Calculated properties

TM run on K2LiIrBr6 in P-3m1 finished: average volume per atom = 28 Å3/atom
SCAN+rVV10 run on Al2O3 in P63/mmc finished: average volume per atom = 9 Å3/atom [expt.: Al2O3 (R-3c): volume 8.53 Å³/atom (diffraction)]
HISS run on YLuAgO2 in I4mm finished: average volume per atom = 18 Å3/atom
r2SCAN run on Ca2PdZn2 in C2/m finished: average volume per atom = 22 Å3/atom
r2SCAN+rVV10 run on HfPt4Se9Te in P3m1 finished: average volume per atom = 22 Å3/atom
PET-MAD-S 1.6 (machine-learned potential) run on NaTl4Br3I2 in C2/m finished: average volume per atom = 38 Å3/atom
PBEsol run on TiAg2 in P6/mmm finished: average volume per atom = 16 Å3/atom
MACE-MPA-0 (machine-learned potential) run on Sc4FeRu3 in Im-3m finished: average volume per atom = 16 Å3/atom